Calculated properties

Task: estimate the PBE result for hexagonal Ti3Se4(0001) surface (space group P6_3/m) (thickness t = 5.3 Å).
Answer: ionization energy 4.5 eV

Q: What does LDA give for a 2D slab of hexagonal tungsten disulfide (WS2) (space group P6_3/mmc) (2L)?
A: The ionization energy is 5.4 eV.
Measurements on WS2 (R3m) find an ionisation energy of 5.74 eV (film, 1 layer).

Task: estimate the RPBE+D3 result for orthorhombic Al2InAs3(010) surface (space group Imm2) (thickness t = 12.4 Å).
Answer: ionization energy 4.9 eV

Q: What does r2SCAN give for the (001) surface plane of stishovite (silica) (space group P4_2/mnm) (thickness t = 6.7 Å)?
A: The ionization energy is 7.2 eV.
When SiO2 (amorphous) is measured, the ionisation energy is 9.4 eV.

Q: What does PBE give for the (110) surface of ScInN2 (space group P4/mmm) (4.6 Å film)?
A: The ionization energy is 3.8 eV.

Q: What does r2SCAN give for a sheet of Ge2SSe (space group Pmc21) (1 layer)?
A: The ionization energy is 4.8 eV.
Experimentally, Ge2SSe (alloy, Pnma) has an ionisation energy of 5.6 eV (XPS).

Task: estimate the PBEsol result for the (100) surface of GeSi5 (space group I-4m2) (5.8 Å film, hydrogen-capped).
Answer: ionization energy 4.8 eV

Q: What does PBEsol give for the (110) surface of HfTiO4 (space group C2/m) (7.2 Å film)?
A: The ionization energy is 7.5 eV.

Task: estimate the HSE06@PBE result for orthorhombic GeHfO4(100) surface (space group Cmmm) (thickness t = 9.8 Å).
Answer: ionization energy 8.9 eV

Q: What does PBEsol give for the (10-10) surface of wurtzite ZnTe (space group P63mc) (11.1 Å film)?
A: The ionization energy is 5.2 eV.
Measurements on ZnTe (cubic) find an ionisation energy of 5.76 eV (298 K, photoelectric threshold).

Q: What does LDA give for zinc blende copper(I) bromide(110) surface (thickness t = 4.0 Å)?
A: The ionization energy is 4.8 eV.

Q: What does HSE06 give for wurtzite mercury selenide(11-20) surface (thickness t = 6.5 Å)?
A: The ionization energy is 6.0 eV.
In the lab, HgSe (F-43m) shows an ionisation energy of 5.8 eV (photoelectric threshold).